First-principles data

ScPtAgIn (F-43m) by r²SCAN → DOS within ~0.2 eV of E_F 0.490 states/eV per atom, mean Fermi speed 6.001 10⁵ m/s
tetragonal V₂NiAu (P4/mmm) by HSE → DOS within ~0.4 eV of E_F 0.645 states/eV per atom
orthorhombic Sc₄SbS₂ (Cmcm) by r²SCAN → incompressibility 91 GPa
tetragonal MoOBr₄ (I4), neutral O vacancy, simulation box of 30 atoms by LDA (remark: doubtful: the run may have ended in a false, metastable or unconverged electronic or spin state) → total magnetic moment per cell 0.000 μ_B, largest local magnetic moment (spin contribution) 0.002 μ_B
Sc4SbBi3 (P2/c), (110) surface, 10.6 Å film by r²SCAN → work function Φ 4.2 eV
hexagonal Ca₃InN₃(0001) (P6₃/m), thickness t = 12.5 Å by HSE → calculated E_g^dir 1.801 eV
orthorhombic PdSn₄ (Ccce) by GGA-PBEsol → volume per atom 24 Å³ per atom [experiment: volume 23.55 Å³/atom (diffraction)]
orthorhombic Co₅Ni₃B₄ (Amm2) by MACE-MPA-0 (machine-learned potential) → E_f -0.3 eV per atom
triclinic SnGe₆ (P1̄), neutral antisite Ge on the Sn sublattice, simulation box of 28 atoms by HSE → calculated energy of the lowest unoccupied state relative to the highest occupied state 0.200 eV
tetragonal Zr₂Ti₅N₇ (I4/mmm), substitutional W on the Ti site (site 3 of 3), 10% W-doped by HSE → DOS within ~0.4 eV of E_F 0.302 states/eV per atom
PbSnSTe (Cm) by HSE → E_f -0.4 eV per atom
C49-TiSi₂, neutral Si vacancy (8-fold site), 30-site supercell, μ_Ti at the Ti-rich limit by LDA (remark: doubtful: it includes the strain energy of another functional's geometry) → energy of formation 0.7 eV
TiPt₂, thin film exposing the (010) face, with a thickness of about 8 Å by LDA → DOS within ~0.2 eV of E_F 1.137 states/eV per atom
orthorhombic La₅Rh₂Ge (Fmmm), substitutional Ga on the Ge site, 1 of 4 replaced by HSE → DOS within ~0.4 eV of E_F 0.765 states/eV per atom
tetragonal Sr₂CaInN (P4/mmm), substitutional Zr on the Sr site, 1 of 16 replaced by GGA-PBEsol (remark: doubtful) → substitution energy E_sub -1.4 eV
monoclinic Fe₃PtPd₃Ni₅ (Pm), neutral antisite Pt on the Fe sublattice (next to 6 Ni, 4 Pd and 2 Pt), vs. pure elements, 24 atoms/cell by r2SCAN+rVV10 (remark: doubtful: it includes the strain energy of another functional's geometry) → energy of formation 0.5 eV